First-principles data

Compound & Space group & Case & measured & Theory & Remark & Result \\
\hline
AlZn2Mn3 & Cmmm, No. 65 & - & - & PET-OMat-S (machine-learned potential) & - & lowest optical phonon frequency at Γ (imaginary shown as negative) 130.7 cm^-1 \\
TlCdCl & P4/nmm, No. 129 & - & - & LDA & - & theoretical band gap 0.00 eV \\
CdO (cadmium oxide) & F-43m, No. 216 & - & - & PET-OMat-S (machine-learned potential) & - & average κL at 300 K 20.94 W/(m·K); directionally averaged lattice thermal conductivity at 300 K without isotope scattering 21.98 W/(m·K) \\
Be2Cd3Se5 & R3m & - & - & PBEsol & - & volume per atom 23.4 Å3/atom \\
ordered LaZn0.5Hg2.5Si & Amm2, No. 38 & - & - & AM05 & - & electronic density of states near the Fermi level (within about 0.4 eV) 0.340 states/eV per atom \\
MoTiGeC3 & P3m1, No. 156 & -1.6% biaxial strain in the (0001) plane & - & PBEsol & - & electronic density of states near the Fermi level (within about 0.4 eV) 0.198 states/eV per atom; energy relative to the unstrained structure 7.126 meV per atom; ⟨σ∥⟩ (tension positive) -5.533 GPa \\
SrCuO6I & P312 & -0.75% uniaxial strain along [1-100] & - & PBEsol & doubtful: two programs disagree under PBEsol & magnetic moment 0.22 Bohr magnetons per atom \\
Pt2Ru4WTa & C2/m, No. 12 & - & - & r2SCAN & - & volume per atom 14.6 Å3/atom \\
Ti3MoGa2 & P2/m & - & - & vdW-DF2 & - & electronic density of states near the Fermi level (within about 0.4 eV) 0.622 states/eV per atom \\
AlIn3P4 & P-43m & -3% uniaxial strain along [111] & AlIn3P4 (alloy, P63mc): band gap 2.05 eV (nanostructure, 300 K, cathodoluminescence) & PBE0 & - & theoretical band gap 2.62 eV \\
Al4NAs2P & P3m1, No. 156 & - & - & PBEsol & - & volume per atom 18.8 Å3/atom \\
CdZn2S2Se & C222 & - & - & PET-MAD-S 1.6 (machine-learned potential) & - & lowest optical phonon frequency at Γ (imaginary shown as negative) 34.88 cm^-1 \\
ZnAl2SnN4 & I-4 & - & - & HSE06 & - & theoretical band gap 3.04 eV \\
Sb3GaS3Se3 & R3, No. 146 & on the lattice of In3GaS3Se3 & - & PBEsol & - & theoretical minimum vertical band gap 1.048 eV \\
Al7Ag & Cmmm, No. 65 & - & - & EAM (force field) & - & lowest optical phonon frequency at Γ (imaginary shown as negative) 87.80 cm^-1 \\
VBa2O4 & I4/mmm, No. 139 & +3% biaxial strain in the (100) plane & - & PBEsol+SOC & - & theoretical band gap 0.00 eV \\